First-principles data

Calculations on Al3BN4 [P-43m] with DFT-PBE yield a length of lattice vector a of 4.222 Å, a density of 3.261 g cm⁻³ and a mean nearest-neighbour distance of 1.747 Å.
Calculations on AgCuIn4 [I422] with PET-MAD-S 1.6 (machine-learned potential) yield a bulk modulus B of 60 GPa.
With PET-OMat-S (machine-learned potential), we obtain for intermetallic Fe₄CoPd₅ [P4/mmm] a polycrystalline shear modulus in the Voigt-Reuss-Hill approximation of 75.05 GPa, an E_VRH of 191.3 GPa, an elastic constant C11 of 273.2 GPa, an elastic constant C12 of 35.38 GPa, an elastic constant C13 of 108.3 GPa and an elastic constant C33 of 222.1 GPa.
With PBEsol+SOC, we obtain for a two-dimensional (2D) nanosheet of Zn₂NBr (biaxially strained in plane by +2%) an E_vac − E_VBM of 4.55 eV.
Calculations on BiNbTe4 [P21/m] with rev-vdW-DF2 (remark: doubtful: it includes the strain energy of another functional's geometry) yield an enthalpy of formation of -0.17 eV per atom.
With DFT-PBEsol, we obtain for Ba₂ZrPbO₆ (barium zirconium lead oxide) [P4/mmm] ([001] axis strained uniaxially by -1.5%) an E_strained − E_unstrained of 2.855 meV/atom and a stress along the uniaxial loading direction (positive for tension) of -3.878 GPa.
With MACE-MPA-0 (machine-learned potential), we obtain for LiCo6P4 [P-6m2] a volume of 11.2 Å³/atom.
With DFT (r2SCAN), we obtain for cubic ZnS (remark: doubtful: it includes the strain energy of another functional's geometry) an enthalpy of formation of -0.98 eV per atom. Experimentally, it has a formation enthalpy of -206.1 kJ/mol, or -1.068 eV/atom.
With PET-OMat-S (machine-learned potential), we obtain for IrNiCu [P3m1] (remark: without LO-TO splitting) a highest phonon wavenumber at q = 0 (without LO–TO splitting) of 256 1/cm.
Calculations on CeB₆ (cerium boride) [Pm-3m] with DFT-PBE yield a volume of 10.0 Å³/atom. Experimentally, it has a volume of 10.11 Å³/atom (100 K, diffraction).
Calculations on B2 TiFe (under biaxial strain of +3.6% in the (001) plane) with DFT-PBEsol yield an average electron speed at the Fermi level of 3.897 10⁵ m/s, an E_strained − E_unstrained of 45.03 meV/atom and an average in-plane stress (σxx + σyy)/2 (tensile > 0) of 15.10 GPa.
Calculations on WMo₃SeTe₇ [Pm] (under biaxial strain of +2.4% in the (001) plane) with vdW-DF2 yield a N(E) within ~0.4 eV of EF of 0.404 states/eV per atom.
With DFT-PBE, we obtain for YInB₂N₄ [Cm] (remark: without LO-TO splitting) a highest phonon wavenumber at q = 0 (without LO–TO splitting) of 1243 1/cm.
With DFT (LDA), we obtain for intermetallic RhCo₃ [Cmmm] (under biaxial strain of +1.6% in the (010) plane) a N(E) within ~0.2 eV of EF of 1.403 states/eV per atom, a DOS spin polarization near EF of -50.30 % and a max. atomic spin moment ms of 1.834 Bohr magnetons.
With PBE+U, we obtain for Ba3EuF8 [P4mm] a net magnetization of 0.58 μB per atom.
Calculations on 27R-SiC [R3m] (under biaxial strain of +3% in the (0001) plane) with LAK yield a CBM effective mass of 0.40 m₀. As measured, unstrained SiC (6H, P63mc) has an electron mass of 0.69 m_e.